First-principles data

With PBEsol, we obtain for SnGeSi2O8 (space group P3) (at 8 GPa) (remark: doubtful) a harmonic mean of the directional hole effective masses of 1.026 m0.
With LDA, we obtain for CoAgTe₄ (space group P2/m, no. 10) (biaxial ε_∥ = -0.75%, (001) plane) a DOS near E_F (about ±0.2 eV) of 0.596 states/eV per atom.
Calculations on FeB (space group Pnma, no. 62) (biaxially strained by +2% in the (010) plane, cell otherwise fixed) with PBEsol yield an average nearest-neighbor distance ⟨d_NN⟩ of 1.970 Å, a shortest center-to-vertex distance in the Fe coordination polyhedron of 2.141 Å and a largest Fe–ligand distance in the first coordination shell of 2.169 Å.
Calculations on Na₂LiS₃ (space group Amm2, no. 38) (biaxially strained by +2% in the (001) plane, cell otherwise fixed) with PBE yield a CBM effective mass of 0.37 m0.
Calculations on ordered SnS₀.₂₅Se₀.₇₅ (space group Pm, no. 6) with rev-vdW-DF2 yield a formation energy per atom of -0.50 eV atom⁻¹.
With GFN1-xTB (tight binding), we obtain for ordered W₀.₅Mo₀.₅S₁.₅Se₀.₅ (space group P3m1, no. 156) (biaxial ε_∥ = -0.5%, (0001) plane) (remark: doubtful: it relaxed to a cell whose proportions differ from the given one's by over 8%) a calculated electronic band gap of 0.80 eV.
With MACE-MPA-0 (machine-learned potential), we obtain for InPb₂N (space group P6₃/mmc, no. 194) a lowest zone-centre optic mode frequency (negative when imaginary) of 10.08 cm⁻¹.
With LDA, we obtain for Fe₂PtNi (space group Pmmm, no. 47) (-1.2% uniaxial deformation along [010]) a DOS near E_F (about ±0.2 eV) of 0.712 states/eV per atom, a mean Fermi velocity ⟨v_F⟩ of 3.635 10⁵ m/s, an electron spin polarization in an energy window around E_F of -31.39 % and a largest local spin magnetic moment μ_spin of 2.572 μB.
Calculations on AlB2-type ScB₂ with r²SCAN yield a DOS near E_F (about ±0.2 eV) of 0.280 states/eV per atom and a mean Fermi velocity ⟨v_F⟩ of 6.311 10⁵ m/s.
With r²SCAN, we obtain for CoNiSiO₄ (space group P2₁/c, no. 14) a net spin moment of 0.00 μB/atom.
With vdW-DF-cx, we obtain for Ag₂ZnO₂ (space group P2₁/c, no. 14) a mean atomic volume of 14.1 Å3/atom.
With PET-OMAD-S (machine-learned potential), we obtain for PdAu₃Sn (space group P3m1, no. 156) (biaxial ε_∥ = -2.25%, (0001) plane) a strain energy of 8.861 meV per atom and a mean biaxial stress (tension positive) of -2.940 GPa.
Calculations on MnFePt₂ (space group I-4m2, no. 119) (-1% uniaxial deformation along [001]) with LDA (VWN) yield a DOS near E_F (about ±0.2 eV) of 0.820 states/eV per atom, a mean Fermi velocity ⟨v_F⟩ of 2.832 10⁵ m/s, an electron spin polarization in an energy window around E_F of 56.68 % and a largest local spin magnetic moment μ_spin of 3.353 μB.
With WC, we obtain for SnSb (space group P4/mmm, no. 123) (-0.75% uniaxial deformation along [110]) a DOS near E_F (about ±0.2 eV) of 0.541 states/eV per atom, a strain energy of 0.162 meV per atom and a σ (uniaxial, tension positive) of -0.131 GPa.
With r²SCAN, we obtain for Cu₂PbGeS₄ (space group I-4, no. 82) a formation energy per atom of -0.38 eV atom⁻¹.
Calculations on IrCo5 (space group C2/m) (+1.5% uniaxial strain along [100]) with LDA (VWN) yield a DOS near E_F (about ±0.2 eV) of 1.463 states/eV per atom, an electron spin polarization in an energy window around E_F of -27.28 % and a largest local spin magnetic moment μ_spin of 1.732 μB.
Calculations on BaCrO₃ (space group P-3m1, no. 164) with PBE+U yield a unit-cell parameter a of 5.703 Å and a unit-cell edge length c of 13.91 Å.
Calculations on LiNiO₆Cl (space group P312, no. 149) (biaxial ε_∥ = -1%, (11-20) plane) with PBE (remark: doubtful) yield a harmonic mean of the directional hole effective masses of 4.243 m0.
With PBE+D4, we obtain for In₂GaAs₃ (space group I-4m2, no. 119) (biaxial ε_∥ = +1.2%, (001) plane) a mean atomic volume of 27.0 Å3/atom.
With SevenNet-l3i5 (machine-learned potential), we obtain for HfMo₂Nb₂N₅ (space group I4mm, no. 107) a mean atomic volume of 10.9 Å3/atom.
Calculations on ordered HfSn₀.₅Si₀.₂₅Ge₀.₂₅O₄ (space group P-4m2, no. 115) (ε = -3% along [100], all other strain components zero) with PBEsol (remark: doubtful: the cells may differ in a second way, such as a distortion that only some of them made, so their differences needn't come from the stated change) yield an average nearest-neighbor distance ⟨d_NN⟩ of 1.845 Å, a shortest center-to-vertex distance in the Si coordination polyhedron of 1.613 Å and a largest Si–ligand distance in the first coordination shell of 1.660 Å.
Calculations on B2 NiAl (under 4 GPa) with PET-MAD-S 1.6 (machine-learned potential) yield a mean atomic volume of 11.4 Å3/atom. In experiments on NiAl (Pm-3m) at ambient pressure, the volume is 11.96 Å³/atom (diffraction).
With PBEsol, we obtain for ordered Si₀.₅Ge₂.₅N₄ (space group Pm, no. 6) (remark: doubtful) a harmonic mean of the directional hole effective masses of 5.841 m0.
Calculations on TiSSe (space group P-6m2, no. 187) (P-6m2 ordering, 50% unlike pairs) with rev-vdW-DF2 yield a formation energy per atom of -1.22 eV atom⁻¹.
With PBEsol, we obtain for VO₂ (space group P4₂/mnm, no. 136) (cell parameters taken from NbO₂) a net spin moment of 0.33 μB/atom.
Calculations on ScSbNi2O6 (space group R3) with PBE+U yield a net spin moment of 0.00 μB/atom.
With PBEsol, we obtain for Ti₃WGe₃Si₅ (space group P2, no. 3) a DOS near E_F (about ±0.4 eV) of 0.330 states/eV per atom.
With PBE, we obtain for Ni2Cu5 (space group C2/m) (-1% biaxial strain in the (001) plane) a mean atomic volume of 11.5 Å3/atom.
Calculations on LaVN₂ (space group P4/mmm, no. 123) with PBEsol (remark: not the ground state) yield a DOS near E_F (about ±0.2 eV) of 1.013 states/eV per atom, a mean Fermi velocity ⟨v_F⟩ of 2.124 10⁵ m/s, an electron spin polarization in an energy window around E_F of 77.76 % and a largest local spin magnetic moment μ_spin of 1.780 μB.
With PBEsol, we obtain for Ir₂PtNiAl₄ (space group Pm, no. 6) a DOS near E_F (about ±0.2 eV) of 0.453 states/eV per atom.
Calculations on orthorhombic LaGaO₃ with PBEsol yield a formation energy per atom of -2.82 eV atom⁻¹.
With PBEsol, we obtain for In3P2As (space group Cm) (-2% biaxial strain in the (001) plane) a largest P–ligand distance in the first coordination shell of 2.564 Å and a lattice strain Δd/d_0 of the (001) planes of 1.471 %.